| Crystal | Symmetry | System | experimental value | Functional | Remark | Result |
|---|---|---|---|---|---|---|
| C9H6FeO8 | P-1, triclinic | pressurized to 1.5 GPa | - | HSE06+D3(BJ) | - | calculated min. direct gap 3.705 eV |
| stillwellite-type calcium borophosphate | - | - | - | HSE06 | - | calculated min. direct gap 7.401 eV |
| ScBiS3 | R3c, rhombohedral | under biaxial strain of +2% in the (0001) plane | - | B3LYP | - | calculated min. direct gap 2.995 eV |
| vacancy-ordered double perovskite cesium tellurium bromide | - | - | - | DD-r2SCANH | - | calculated min. direct gap 3.898 eV |
| HfZr2S5Te | P1 | - | - | rev-vdW-DF2 | - | calculated min. direct gap 1.008 eV |
| C4H9N | P2_1/c, monoclinic | - | - | rVV10 | - | calculated min. direct gap 3.908 eV |
| Pb4SSe2Te | R3m | - | - | LDA | - | calculated min. direct gap 0.174 eV |
| magnesium boron nitride | P4/mmm, tetragonal | +2% equibiaxial strain in (001), other strain components zero | - | PBEsol | doubtful: the gap is so narrow that the bands may be crossed or inverted | calculated min. direct gap 0.267 eV |
| silica | C2/m, monoclinic | - | SiO2 (P42/mnm): optical gap = 8.75 eV (single crystal, 290 K, optical absorption threshold) | HSE06 | - | calculated min. direct gap 8.053 eV |
| CsInBr3 | R-3, rhombohedral | - | - | r²SCAN | - | calculated min. direct gap 1.712 eV |
| ordered In0.6Al0.2Ga0.2P0.2As0.8 | C2, monoclinic | under biaxial strain of -4.5% in the (100) plane | - | HSE06 | - | calculated min. direct gap 1.213 eV; energy difference ΔE with respect to the unstrained lattice 37.73 meV/atom |
| ordered Cs0.6Na0.4Cl0.6I0.2Br0.2 | I-4m2, tetragonal | at the lattice parameters of Cs3Ag2Cl3IBr | - | B1WC | - | calculated min. direct gap 4.690 eV |
| Ag2CdGeTe4 | I-42m, tetragonal | - | - | HSE06 | - | calculated min. direct gap 0.531 eV |
| SrTiV2O8 | P-3m1 | +3.6% biaxial strain in the (11-20) plane | - | DD-r2SCANH | - | calculated min. direct gap 4.442 eV |
| C4Br4S3 | P-1, triclinic | under biaxial strain of -1.5% in the (010) plane | - | r2SCAN+D3(BJ)-ATM | - | calculated min. direct gap 1.578 eV |
| Rb2SrSn2S4 | C2/m, monoclinic | +2% equibiaxial strain in (001), other strain components zero | - | evGW@r2SCAN | - | calculated min. direct gap 2.187 eV |